First-principles data

* C7H8O2Te (space group P-1, #2): rVV10 formation energy -0.20 eV/atom
* Co1 Fe1 Pt2 (space group Imm2, #44): PBEsol+DMFT largest lasting moment of a d shell in the paramagnet 2.635 μB, largest instantaneous moment of a d shell 2.841 μB
* Cs2MoF6 (space group P-3m1): BLYP density of states within about 0.2 eV of the Fermi level 0.911 states/eV per atom, spin polarisation near the Fermi level 100 %, largest spin moment on one atom 1.630 μB
* C12H8AuN5O3 (space group C2, #5), -1.5% biaxial strain in the (001) plane: r²SCAN+D3(BJ) longest distance from C to its first shell of neighbours 1.419 Å
* TiPt3 (space group Pmmn): DFT (PBEsol) formation energy -0.85 eV/atom
* A15 Cr3Rh (space group Pm-3n, #223), +0.5% biaxial strain in the (001) plane: DFT (PBEsol) volume 12.0 Å³/atom
* Al3 Cu3 Nb1 Ni3 Ti2 (space group Imm2, #44), at 5 GPa: r²SCAN+rVV10 density of states within about 0.4 eV of the Fermi level 0.340 states/eV per atom
* Hf1 Ir1 Sb1 (space group P-42m, #111): r²SCAN+SOC (remark: doubtful: it includes the strain energy of another functional's geometry) formation energy -0.75 eV/atom
* C16H30Si2 (space group P-1), at 0.5 GPa: r²SCAN+D3(BJ) (remark: doubtful: two programs disagree under rVV10) hole mass (harmonic mean over directions) 2.812 m_e
* CoGaGe (space group P4/nmm): DFT (PBEsol) lattice constant a 3.920 Å, lattice constant c 5.455 Å, density 7.975 g/cm³, mean distance to the nearest neighbour 2.449 Å
* Ga4 In1 P4 Sb1 (space group Imm2, #44): r2SCAN meta-GGA formation energy -0.38 eV/atom
* Hf3 N1 V1 (space group Pm-3m, #221), on the lattice of Hf3TaN: PBEsol+DMFT largest lasting moment of a d shell in the paramagnet 1.248 μB, largest instantaneous moment of a d shell 2.304 μB, mass enhancement of the quasiparticles 1.813
* Hf2Fe7 (space group C2/m), +2.25% shear strain between [100] and [010]: PBEsol+DMFT calculated band gap 0.00 eV
* Cr2 N1 Pt1 W1 (space group P4/mmm, #123): r2SCAN meta-GGA volume 12.6 Å³/atom
* La3 Rh1 Se2 (space group I4/mmm, #139): r2SCAN meta-GGA volume 28.3 Å³/atom
* Cd1 Hg1 S1 Se1 (space group P3m1, #156), -2.4% biaxial strain in the (0001) plane, other dimensions held: Stillinger-Weber (force field) lowest optical phonon at the zone centre (negative if imaginary) 68.45 cm⁻¹
* O2 W1 (space group Pbca, #61): r2SCAN meta-GGA volume 11.1 Å³/atom [measured: O2 W1 (P21/c): volume 11.09 Å³/atom (diffraction)]
* Al1 Pd7 (space group I4/mmm, #139), -0.8% biaxial strain in the (001) plane: r2SCAN meta-GGA lattice constant a 3.857 Å, lattice constant c 15.78 Å, density 10.92 g/cm³, mean distance to the nearest neighbour 2.717 Å, shortest distance from Pd to its first shell of neighbours 2.713 Å, longest distance from Pd to its first shell of neighbours 2.815 Å
* AgCu4In3 (space group P3m1): DFT (PBEsol) formation energy 0.21 eV/atom
* Co1 Mo1 (space group Pm-3m, #221), on the lattice of TiCo: r2SCAN meta-GGA (remark: doubtful) shear modulus (Hill average) 48.44 GPa, Young's modulus (Hill average) 136.4 GPa, Poisson's ratio (Hill average) 0.408
* Co2 Ga4 Ni1 Y1 (space group R-3m, #166), -1% uniaxial strain along [0001]: r²SCAN+rVV10 calculated band gap 0.00 eV
* C10H22Cl4Se2Sn (space group C2/c, #15), at 0.5 GPa: r²SCANh calculated smallest direct gap 3.973 eV
* Cd2 Hg2 Mg1 S5 (space group R3m, #160): DFT (PBEsol) volume 24.6 Å³/atom
* Co1 Cu1 Ge1 (space group P-62m, #189): DFT (PBEsol) (remark: without LO-TO splitting) highest zone-center phonon 295 cm-1